Measurements on CoCr2O4 (Fd-3m) find a bulk modulus of 209 GPa (powder, synchrotron XRD in diamond anvil cell). When spinel cobalt chromite (Fd-3m) is calculated with r²SCAN+U, the bulk modulus B is 198 GPa.